DFT results

cubic LaPb3Te4 (Pm-3m) by rev-vdW-DF2 -> volume 35.8 Å³/atom
zinc-blende aluminium arsenide, under uniaxial strain of +4.5% in the [001] direction by DFT-PBEsol -> volume 23.3 Å³/atom; vs experimental value: unstrained AlAs (F-43m): volume 22.67 Å³/atom (diffraction)